Simulation summary

We ran r2SCAN+rVV10 on SnCl₂F₂ (space group I4/mmm) and found that its B0 is 27 GPa.

When Rh₃Te₈ (space group R3̄) is calculated with r2SCAN+rVV10, the enthalpy of formation is -0.41 eV/atom.

We ran r²SCAN on KLu(SO₄)₂ (space group C2) and found that its density is 4.07 g/cm^3, its formation energy with respect to competing phases is 8 meV/atom and its E_coh is 5.02 eV/atom.

We ran r2SCAN+rVV10 on hexagonal Y(OH)3 (space group P63/m) and found that its atomic volume is 8.5 A^3/atom. As measured, it has a volume of 8.59 Å³/atom (diffraction).

We ran r²SCAN on LiMnGa₄ (space group P4₂/mmc) and found that its maximum local magnetic moment is 2.67 μB, its spontaneous magnetization is 0.00 T, its Fermi-level spin polarization magnitude is 0.0 % and its energy advantage of parallel spin alignment over the best alternative arrangement is -118 meV per magnetic atom.

When In₂Nb₃Tc₃Te₆ (space group P6̄) is calculated with r2SCAN+rVV10, the magnetic moment per atom is 0.00 μB/atom.

When 2H-BaMnO₃ (space group P6₃/mmc) (start: r²SCAN) is calculated with spin-polarised G0W0@r2SCAN, the G0W0 quasiparticle energy of the lowest unoccupied d level measured from EC (r2SCAN start) is 0.00 eV.

When Ca₃SmMgCu (space group F4̄3m) is calculated with r²SCAN, the density is 3.17 g/cm^3.

We ran HSE on PdI₂Br (space group Fddd) and found that its calculated lowest direct bandgap is 0.55 eV.

When NaLaS₂ (space group R3m) is calculated with r2SCAN+rVV10, the density is 3.69 g/cm^3, the formation energy with respect to competing phases is 30 meV/atom and the E_coh is 4.98 eV/atom.

When CoPO₃F (space group Cmc2₁) is calculated with r2SCAN+U+rVV10, the enthalpy of formation is -2.22 eV/atom.

We ran r2SCAN+rVV10 on NaAuF₄ (space group I4/mcm) and found that its magnetic moment per atom is 0.00 μB/atom.

When VO(PO₄) (space group P4/nmm) is calculated with r2SCAN+rVV10, the enthalpy of formation is -2.46 eV/atom. As measured, VO(PO4) (phase not stated) has a formation enthalpy of -1658.5 kJ/mol (298 K).

We ran r2SCAN+rVV10 on rhombohedral LaOF (space group R-3m) and found that its density is 6.10 g/cm^3, its formation energy with respect to competing phases is -54 meV/atom and its E_coh is 6.86 eV/atom. Experiment gives LaOF (CaF2 type, Fm-3m) a density of 6 g/cm³ (X-ray density from lattice constants, X-ray diffraction).

When TlLuSe₂ (space group R3̄m) is calculated with GGA-PBE, the calculated electronic band gap is 1.05 eV.

We ran r²SCAN on MgAuF₅ (space group P1̄) and found that its magnetic moment per atom is 0.00 μB/atom.

We ran GGA-PBE on W₆Fe₇ (space group R3̄m) and found that its density is 14.65 g/cm^3, its formation energy with respect to competing phases is -3 meV/atom, its E_coh is 6.55 eV/atom and its D(EF) is 0.94 per eV per atom.

When Cs₂ThF₆ (space group P3̄m1) is calculated with r²SCAN, the atomic volume is 21.5 A^3/atom.

When K2Y2H5 (space group R-3m) is calculated with GGA-PBE, the density is 2.54 g/cm^3, the formation energy with respect to competing phases is 167 meV/atom, the E_coh is 2.74 eV/atom and the D(EF) is 0.33 per eV per atom.

When CuFe₃O₆ (space group R3) (transition: Curie) is calculated with r2SCAN linear response, Monte Carlo, the TC (linear response) is 991 K.

When Fe₃O₄ (space group Imma) (double counting: following, kelvin: 600) is calculated with PBEsol+DMFT at 600 K, paramagnetic, the maximum persistent local magnetic moment along one axis in the paramagnetic state (DMFT) is 4.8 μB.

When LuZnPS (space group P6₃mc) is calculated with r2SCAN+rVV10, the atomic volume is 20.4 A^3/atom.

When Ir₂Al₂Si (space group P3̄m1) is calculated with r²SCAN, the magnetic moment per atom is 0.00 μB/atom.

When ThMgAl (space group I4/mmm) (no spin) is calculated with r²SCAN, the density is 6.21 g/cm^3, the E_coh is 3.97 eV/atom and the D(EF) is 0.744 per eV per atom.